Calculated properties

DFT-r2SCAN predicts that Cl6GeK2Sn (No. 6) (-1.5% (100) biaxial strain) has a mean atomic volume of 29.4 A^3/atom.
MACE-MPA-0 (machine-learned potential) gives Ag4NiPdSn2 (No. 6) a frequency of the lowest Γ-point optical mode (negative values denote imaginary frequencies) of 49.76 cm^-1.
rev-vdW-DF2 predicts that H2O4Te (No. 19) (-2.25% biaxial (001) strain at constant perpendicular cell length) (remark: doubtful) has a hole eff. mass (directional harmonic avg.) of 4.922 m_0.
PET-OMat-S (machine-learned potential) gives BBiInN (No. 8) (remark: doubtful: it includes the strain energy of another functional's geometry) an E_form of 0.41 eV atom⁻¹.
DFT-PBE predicts that O6RuSr2Ti (No. 123) (-3% axial strain in the [100] direction) has a theoretical energy band gap of 0.00 eV.
PW91 predicts that Ni3Pd (No. 65) (+0.5% axial strain in the [001] direction) has a magnetization M of 0.59 Bohr magnetons per atom. In experiments on unstrained Ni0.75Pd0.25 (alloy, Fm-3m), the saturation moment per atom is 0.59 μB.
PBE+D3(BJ) predicts that Mo2Se3Te (No. 156) (+2.4% (0001) biaxial strain) has a unit cell dimension a of 3.411 Å, a unit cell dimension c of 25.67 Å, a mass density of 7.144 g/cc, a mean nearest-neighbour (NN) spacing of 2.579 Å, a shortest Te nearest-neighbour distance of 2.713 Å and a maximum distance from Te to its first-shell neighbors of 2.713 Å.
DFT (LDA) predicts that BaMn2Sb2 (No. 139) (cell parameters taken from BaMn2As2) has an electronic DOS in a window of about ±0.2 eV centered on the Fermi energy of 0.586 states/eV per atom and a largest single-site spin moment (m_max) of 2.704 μB. When unstrained BaMn2Sb2 (tetragonal ThCr2Si2-type, I4/mmm) is measured, the ordered moment is 3.83 μB (single crystal, for Mn, 6 K, single-crystal neutron diffraction).